{"compound": "chalcopyrite CdSnAs2", "system": "(110) slab, 8.7 Å thick film", "method": "r²SCAN", "mean distance to the nearest neighbour [Å]": 2.603, "distance between the film's outermost nuclei [Å]": 7.361, "shortest distance between two atoms [Å]": 2.527}
{"compound": "gamma-Ge3N4", "space_group": "Fd-3m", "method": "PET-MAD-S 1.6 (machine-learned potential)", "formation energy [eV/atom]": -0.08, "experiment": "Ge3N4 (phase not stated): formation enthalpy = -65.3 kJ/mol (298 K)"}
{"compound": "Bi2InSbS2Te4", "space_group": "Pm, no. 6", "system": "isolated sheet, 3 monolayers", "method": "LDA", "remark": "doubtful", "ionization potential [eV]": 4.93}
{"compound": "LaYO3", "space_group": "Cm, no. 8", "system": "N atom occupying an O lattice site (N_O) (next to 1 La and 2 Y), 11.1% N doping", "method": "mBJ", "net spin moment of the cell [μB]": 1, "largest spin moment on one atom [μB]": 0.546}
{"compound": "YTi2Ga4", "space_group": "I4/mmm, no. 139", "system": "neutral antisite Ti on the Ga sublattice (Ti_Ga), 28-atom cell, chemical potentials of the pure elements", "method": "PET-OMAD-S (machine-learned potential)", "formation energy [eV]": 1.07}
{"compound": "GeSi2O6", "space_group": "C222, no. 21", "method": "optB86b-vdW", "computed band gap [eV]": 4.62}
{"compound": "ZnTe", "space_group": "P6_422, no. 181", "method": "HSE06@PBE", "computed smallest direct gap [eV]": 1.280, "experiment": "ZnTe (F-43m): band gap = 2.3 eV (bulk)"}
{"compound": "KF", "system": "thin (001)-oriented layer, around 14 angstroms thick, outermost potassium swapped out for rubidium", "method": "HSE06@PBE", "electron affinity [eV]": 0.60}
{"compound": "CoNi2Si6", "space_group": "Immm", "system": "(100) surface, 5.6 Å film", "method": "LDA", "work function [eV]": 5.09}
{"compound": "PdSeS", "space_group": "P2_12_12_1, no. 19", "system": "(010) slab, 8.6 Å thick film", "method": "PBEsol", "electron affinity [eV]": 4.69}
{"compound": "In2PSb", "space_group": "R-3m", "method": "PET-OMAD-S (machine-learned potential)", "remark": "without LO-TO splitting", "highest zone-center phonon [cm-1]": 180}
{"compound": "NaTiO2", "space_group": "R3m, no. 160", "system": "neutral O vacancy defect (v_O) (3-fold site), 28-atom cell, chemical potentials of the pure elements", "method": "PBEsol", "formation energy [eV]": 5.92}
{"compound": "Cd2TeSe", "space_group": "P-4m2", "method": "PBE0@PBE", "computed band gap [eV]": 1.90}
{"compound": "w-BN", "space_group": "P6_3mc, no. 186", "system": "(10-10) slab, 6.6 Å thick film", "method": "revPBE", "remark": "doubtful: it includes the strain energy of another functional's geometry", "surface energy [J/m2]": -1.00}
{"compound": "MnNiP", "space_group": "P-62m, no. 189", "system": "neutral Ni vacancy defect (v_Ni), 27-atom supercell", "method": "WC", "density of states within about 0.4 eV of the Fermi level [states/eV per atom]": 0.656, "spin polarisation near the Fermi level [%]": -44.83, "net spin moment of the cell [μB]": 20.46, "largest spin moment on one atom [μB]": 2.541}
{"compound": "pyrite-type GeO2", "method": "PBE", "volume [Å³/atom]": 9.0, "experiment": "GeO2 (P42/mnm): volume = 9.26 Å³/atom (diffraction)"}
{"compound": "zinc-blende SiC", "system": "(110) slab, H-terminated 10.8 Å slab", "method": "HSE06@PBE", "ionization potential [eV]": 5.70}
{"compound": "In2GaPAs2", "space_group": "P3m1, no. 156", "system": "(11-20) slab, 6.3 Å thick film", "method": "r²SCAN", "remark": "doubtful: it includes the strain energy of another functional's geometry", "surface energy [J/m2]": 0.68}
{"compound": "ordered GaP0.5As0.25Sb0.25", "space_group": "R3m, no. 160", "system": "neutral Ga vacancy defect (v_Ga) (next to 3 P and 1 Sb), 32-atom supercell", "method": "PBE", "remark": "doubtful: the moment doesn't fit the electron count, so bands are partly filled on this k-mesh", "net spin moment of the cell [μB]": 0.692, "largest spin moment on one atom [μB]": 0.067}
{"compound": "CsRbTeBr6", "space_group": "F-43m, no. 216", "method": "SCAN", "energy of mixing from Rb2TeBr6 and Cs2TeBr6 in the Fm-3m structure [meV/atom]": 0.996}
{"compound": "Cd2ZnS2Se", "space_group": "Imm2, no. 44", "system": "(010) slab, 18.2 Å thick film", "method": "PBEsol", "electron affinity [eV]": 4.46}
{"compound": "CdGeBr6", "system": "sheet", "method": "r²SCAN", "ionization potential [eV]": 7.27}
{"compound": "HfSnS2Te2", "space_group": "Pm, no. 6", "method": "PBE+D3(BJ)", "lattice constant a [Å]": 6.378, "lattice constant b [Å]": 3.738, "lattice constant c [Å]": 6.813, "density [g/cm³]": 6.306, "mean distance to the nearest neighbour [Å]": 2.655, "β of the conventional cell [°]": 91.35}
{"compound": "ordered Ge0.25Si0.75O2", "space_group": "P-4, no. 81", "system": "N atom occupying an O lattice site (N_O) (next to 2 Si), on 1 of 16 sublattice sites", "method": "MS2", "net spin moment of the cell [μB]": 1, "largest spin moment on one atom [μB]": 0.294}